First-principles data

monoclinic Ge7SSe5Te (Cm), neutral H at an interstitial site (H_{i}), 42-atom simulation cell, with respect to the elemental phases / vdW-DF3-opt2 (remark: doubtful: it includes the strain energy of another functional's geometry) / formation enthalpy 1.28 eV
TaRh3, (111)-oriented film, ~11 Å thick, outermost Rh replaced by Zn / r²SCAN / vacuum work function 4.73 eV
ScGeBiTe4, substitutional Br on the Te site (Br_{Te}) (next to 3 Bi) in a sheet, 1 out of 16 / GGA-PBEsol (remark: doubtful) / vacuum work function 5.02 eV
orthorhombic Co5Ni2Ga (Amm2), substitutional Si on the Ga site (Si_{Ga}), 1 out of 4 / r²SCAN / substitution energy E_sub -0.64 eV
tetragonal BaZnIn3 (I4mm), neutral Ba vacancy (V_{Ba}), 25-site supercell / MS0 / DOS near EF (about ±0.4 eV) 0.404 states/eV per atom
Hf2TiTe6, 2D sheet / r²SCAN+SOC (remark: doubtful) / DOS near EF (about ±0.4 eV) 0.302 states/eV per atom
HfSe3, neutral Se vacancy (V_{Se}) (4-fold site) in a sheet, 32-site supercell / HSE06 / calculated widest band gap in the vicinity of the Fermi level 0.628 eV / calculated gap between the highest occupied and lowest unoccupied levels 0.000 eV
(11-20)-oriented rhombohedral MgPbS2 surface (R-3m), 5.8 Å slab / PET-OMat-S (machine-learned potential) / γ_surf 0.62 J/m²
rutile VO2 (P42/mnm), Pb substituting for V, 1 in 8 / HSE06 / DOS near EF (about ±0.4 eV) 0.004 states/eV per atom / total spin magnetic moment of the cell 7 μ_B / largest local spin magnetic moment μ_spin 0.953 μ_B
trigonal ordered PtSe1.6Te0.4 (P3m1), substitutional As on the Se site (As_{Se}) (site 5 of 8), 1 out of 24 / GGA-PBEsol / DOS near EF (about ±0.4 eV) 0.306 states/eV per atom
Ba3Y4O9 (R3) / GW (G0W0 from r²SCAN) / calculated widest band gap in the vicinity of the Fermi level 4.679 eV / calculated gap between the highest occupied and lowest unoccupied levels 4.679 eV [observed: band gap 5.59 eV (powder, diffuse reflectance)]
trigonal Co2In3 (P-3m1), substitutional Ni on the Co site (Ni_{Co}), 1 out of 12 / GGA-PBEsol (remark: doubtful) / total spin magnetic moment of the cell 2.66 μ_B
(100)-oriented tetragonal In5PAs2Sb2 surface (I-4m2), 8.8 Å slab / r²SCAN / calculated lowest direct band-gap energy E_dir 0.890 eV
Fe2Ir (C2/m), (100) surface, 16.7 Å film / HISS / DOS near EF (about ±0.2 eV) 0.281 states/eV per atom / spin polarisation near the Fermi level -17.67 % / largest local spin magnetic moment μ_spin 3.385 μ_B
tetragonal Ba2ZrSnO6 (I4/mmm), substitutional F on the O site (F_{O}), 1 out of 18 / r²SCAN+D3(BJ) (remark: doubtful) / substitution energy E_sub 1.40 eV
pyrite-type PdN2 (Pa-3), Pt substituting for Pd, 1 in 16 / optB86b-vdW / calculated gap between the highest occupied and lowest unoccupied levels 0.000 eV
(10-10)-oriented trigonal ScAl5N6 surface (P31m), 9.6 Å slab / r²SCAN / ionization potential 6.10 eV
HMgOF (Pmn21) / r²SCAN-L / E_f -2.54 eV per atom
NiAs-type ScTe, substitutional Ti on the Sc site (Ti_{Sc}), 1 out of 18 / r²SCAN / DOS near EF (about ±0.4 eV) 0.738 states/eV per atom / spin polarisation near the Fermi level 1.65 % / total spin magnetic moment of the cell 1.828 μ_B / largest local spin magnetic moment μ_spin 1.531 μ_B
(010)-oriented orthorhombic Mg2Si surface (Pnma), 4.2 Å slab / HSE06 / calculated energy band gap 0.45 eV [observed: bulk Mg2Si (antifluorite, Fm-3m): band gap 0.78 eV (indirect, extrapolated to 0 K, electrical measurements)]
Ca4Al6O13 (I-43m), Cu substituting for Ca, 1 in 8 / HSE06 / calculated widest band gap in the vicinity of the Fermi level 2.755 eV / calculated gap between the highest occupied and lowest unoccupied levels 1.908 eV / total spin magnetic moment of the cell 1 μ_B / largest local spin magnetic moment μ_spin 0.774 μ_B
Ir4Ni (R-3m), Cu substituting for Ni, 1 in 7 / r²SCAN+rVV10 / DOS near EF (about ±0.4 eV) 1.019 states/eV per atom
orthorhombic TaRuNiPt (Pmmm) / vdW-DF2 / DOS near EF (about ±0.4 eV) 0.685 states/eV per atom
orthorhombic Mo2CoRh5 (Amm2) / r²SCAN / net magnetization 0.21 μ_B/atom